SnSiGe2 [Pmn21], (100) surface, 4.1 Å film, hydrogen-capped by DFT (PBEsol) => ionisation energy 4.92 eV
InGaN2 [P3m1], (11-20) surface, 6.7 Å film by DFT (PBEsol) => ionisation energy 5.53 eV
CdSiAs2 [R3m], (11-20) surface, 8.3 Å film by DFT (LDA) => ionisation energy 4.98 eV
Y2O2Te (100) surface [I4/mmm], film 7.8 angstroms in thickness by DFT (LDA) => ionisation energy 3.16 eV
ordered Ga0.5Al0.5As (100) surface [Pmn2_1], film 12.2 angstroms in thickness by DFT (LDA) => ionisation energy 5.33 eV
MnSnCl6 [R3], 2D slab, 1L nanosheet by rev-vdW-DF2 => ionisation energy 6.57 eV
α-quartz GeO2 [P3221], (0001) surface, 9.5 Å film by DFT (r2SCAN) => ionisation energy 8.63 eV
4H-SnS2 [P63mc], sheet, 3 layers by PBE+D3 => ionisation energy 6.65 eV [experiment: SnS2 (P-3m1): ionisation energy 6.44 eV (single crystal, 300 K, slight surface contamination, possible band bending, XPS)]
Bi3SbTeSe5, sheet by hybrid DFT (HSE06) => ionisation energy 6.04 eV
Cd2SeTe [R3m], (11-20) surface, 11.1 Å film by MS2 => ionisation energy 5.53 eV
In2S3 [R-3m], 2D slab, N = 2 layers by hybrid DFT (HSE06) => ionisation energy 7.37 eV
2H-GaS, 2D slab, N = 3 layers by PBE+D3(BJ) => ionisation energy 5.85 eV [experiment: GaS (P63/mmc): ionisation energy 6.5 eV]
ZrNBr [Pmmn], sheet, 2 layers by DFT (LDA) => ionisation energy 6.63 eV
BAl2P2As (100) surface [Imm2], film 3.7 angstroms in thickness by PBE0@PBE => ionisation energy 6.57 eV
SrPbF4 [R-3m], (11-20) surface, 4.2 Å film by HSE06@PBE => ionisation energy 7.87 eV
rhombohedral WS2, 2D slab, 1L nanosheet by PBE+D3(BJ) => ionisation energy 5.65 eV [experiment: WS2 (R3m): ionisation energy 5.74 eV (film, 1 layer)]
cubic CdSe (110) surface [F-43m], film 17.2 angstroms in thickness by DFT (LDA) => ionisation energy 5.85 eV [experiment: CdSe (phase not stated): ionisation energy 6.62 eV (single crystal, (110) face, 1x1 surface)]
MoSTe [Cm], 2D slab, 1L nanosheet by DFT (r2SCAN) => ionisation energy 5.28 eV
ordered GaTe0.5Se0.5 [P3m1], 2D slab, 1L nanosheet by PBE+D3 (remark: doubtful) => ionisation energy 5.41 eV
BiSbTe3 [P2_1/m], 2D slab, 1L nanosheet by PBE+D3(BJ) => ionisation energy 5.11 eV
In3PAs2 (100) surface [Imm2], film 4.3 angstroms in thickness by DFT (PBEsol) => ionisation energy 5.19 eV
corundum-type In2O3 [R-3c], (0001) surface, 4.9 Å film by revPBE => ionisation energy 5.33 eV [experiment: In2O3 (Ia-3): ionisation energy 8.15 eV]
cubic BAs [F-43m], (110) surface, 15.3 Å film by DFT (PBE) => ionisation energy 5.09 eV
3C-SiC (110) surface, 6.2 Å layer with hydrogen surface passivation by DFT (LDA) => ionisation energy 5.30 eV
ScN, slab cut parallel to the (001) plane, thickness ~11 Å, Al replacing the outermost Sc atoms by DFT (PBEsol) => ionisation energy 5.37 eV
ordered PbS0.2Se0.8 (110) surface [I4/mmm], film 12.1 angstroms in thickness by DFT (PBEsol) => ionisation energy 4.45 eV
wurtzite ZnS (11-20) surface, film 11.3 angstroms in thickness by DFT (LDA) => ionisation energy 6.32 eV [experiment: ZnS (phase not stated): ionisation energy 7.5 eV (photothreshold)]
gamma-LiAlO2 (001) surface, film 4.7 angstroms in thickness by PBE+D3 => ionisation energy 6.16 eV
ordered Sn0.5Ge0.5O2 (010) surface [P2_1/c], film 7.0 angstroms in thickness by DFT (PBE) => ionisation energy 8.03 eV
BiSbSe3 [Cm], sheet, 2 layers by PBE+D3 (remark: doubtful) => ionisation energy 5.51 eV
ordered In0.2Ga0.8As (100) surface [I-4], film 4.6 angstroms in thickness by DFT (PBEsol) => ionisation energy 4.74 eV
CsInTe3 (010) surface [P2_1/c], film 13.3 angstroms in thickness by DFT (PBE) => ionisation energy 4.22 eV